[HISS] CeTeCl (space group P4/nmm), (001) surface, 8.1 Å film: ionization energy = 6.7 eV
[DSH+SOC] Zn3La3Mg6AsP8 (space group #189), pair in the middle configuration: theoretical max. energy gap near EF = 1.097 eV, theoretical HOMO-LUMO gap = 1.097 eV
[r2SCAN meta-GGA] Pd8Ta (space group #139): theoretical Eg = 0.0 eV
[r2SCAN meta-GGA] Cu2Co (space group #139), (001) surface, slab thickness = 5.5 Å: net magnetic moment μ = 0.6 μB per atom
[DFT (PBEsol)] Chevrel-phase Mo6YS8, neutral Y on the Mo site, simulation box of 30 atoms (remark: doubtful: the average over energy may be far from the value at the Fermi level itself, and can even change the other way): DOS near EF (about ±0.4 eV) = 0.288 states/eV per atom
[DFT (PBEsol)] K2CsHSe2O8 (space group #8): volume = 17 Å³ per atom
[HISS] TaZr2Ge2 (space group #127): theoretical Eg = 0.0 eV
[r2SCAN meta-GGA] Zr2TaMoC4 (space group P1), Ti substituting for Ta, 1 in 4 (remark: doubtful: the cells may differ in a second way, such as a distortion that only some of them made, so their differences needn't come from the stated change): DOS near EF (about ±0.4 eV) = 0.320 states/eV per atom
[DFT (PBEsol)] Ta5Ge (space group Cmmm): formation energy = -0.1 eV per atom
[r2SCAN+rVV10] GaIn4ScN6 (space group #8), substitutional O impurity at the N site (site 5 of 6), on 1 of 18 sublattice sites: theoretical max. energy gap near EF = 0.776 eV, theoretical HOMO-LUMO gap = 0.000 eV
[vdW-DF3-opt2] BaAg2GaSn (space group P4/nmm), (100) surface, 7.1 Å film (remark: doubtful: it includes the strain energy of another functional's geometry): γ_surf = 0.8 J/m^2
[r2SCAN meta-GGA] KAgRuF6 (space group P312), neutral He interstitial, 27-atom cell (remark: doubtful: the cells may differ in a second way, such as a distortion that only some of them made, so their differences needn't come from the stated change): theoretical max. energy gap near EF = 1.534 eV, theoretical HOMO-LUMO gap = 0.608 eV
[DFT (PBEsol)] RhFeTa4, (101) slab, around 8 angstroms thick, outermost iron swapped out for ruthenium: workfunction = 4.5 eV
[r2SCAN+rVV10] KHO (space group #14): theoretical direct band gap = 4.619 eV
[DFT (PBEsol)] BaAuGe (space group P63/mmc), Rb substituting for Ba, 25% Rb: DOS near EF (about ±0.4 eV) = 0.715 states/eV per atom
[HSE06 hybrid DFT] Ru2CaBa3O9 (space group #164), substitutional Cu impurity at the Ru site, x_Cu = 25%: spin polarization around the Fermi energy = 35.37 %, net spin magnetization integrated over the cell = 3 Bohr magnetons, largest local spin magnetic moment μ_spin = 1.718 Bohr magnetons
[HSE06 hybrid DFT] CuPt14Ta (space group #123), substitutional Al impurity at the Pt site (site 5 of 5), x_Al = 3.57%: DOS near EF (about ±0.4 eV) = 0.641 states/eV per atom
[HSE06 hybrid DFT] AlZn3Ca2 (space group #194): DOS near EF (about ±0.4 eV) = 0.301 states/eV per atom
[HSE06 hybrid DFT] TaGaO4 (space group #109), substitutional W impurity at the Ta site, on 1 of 8 sublattice sites: theoretical max. energy gap near EF = 2.026 eV, theoretical HOMO-LUMO gap = 1.853 eV, net spin magnetization integrated over the cell = 1 Bohr magnetons [lab value: undoped TaGaO4 (P2/c): band gap 4.61 eV (powder, diffuse reflectance)]
[PET-MAD-S 1.6+D3(BJ) (machine-learned potential)] MoWS3Se (space group #26): volume = 19 Å³ per atom
[EAM (force field)] PtCo2Fe3 (space group #164), (10-10) surface, slab thickness = 10.5 Å: γ_surf = 2.3 J/m^2
[r2SCAN+rVV10] Cd2HgO3 (space group R-3m), (11-20) surface, 5.1 Å film: ionization energy = 5.3 eV
[r2SCAN meta-GGA] Ga4GeSb2Te (space group I-42m), (100) surface, 15.1 Å film: electron affinity χ = 3.9 eV
[r2SCAN meta-GGA] IrTa7 (space group #200), neutral Ir on the Ta site (12-fold site), supercell of 32 atoms, under iridium-rich conditions: E_form = -2.7 eV
[r2SCAN+SOC] Al6AgCa (space group #123): DOS near EF (about ±0.4 eV) = 0.227 states/eV per atom
[HSE06 hybrid DFT] Ni4Ti4Ge3Si (space group #6): DOS near EF (about ±0.4 eV) = 0.228 states/eV per atom
[HISS] BiGa3 (space group #99) (remark: doubtful): DOS near EF (about ±0.4 eV) = 0.399 states/eV per atom
[r2SCAN meta-GGA] GaZn3Pt4 (space group #139): theoretical Eg = 0.0 eV
[r2SCAN+rVV10] AuNb2 (space group #129), (100) surface, slab thickness = 10.1 Å: workfunction = 3.8 eV
[MACE-MPA-0 (machine-learned potential)] PbTe2 (space group #205), neutral missing Te atom, supercell of 24 atoms, under lead-rich conditions: E_form = 0.3 eV
[PET-OMat-S (machine-learned potential)] NiIr4 (space group #87), (100) surface, slab thickness = 8.9 Å: γ_surf = 3.1 J/m^2
[DFT (PBEsol)] Pd3Hf (space group #221), substitutional Ti impurity at the Hf site, on 1 of 8 sublattice sites (remark: doubtful): substitution energy = 0.8 eV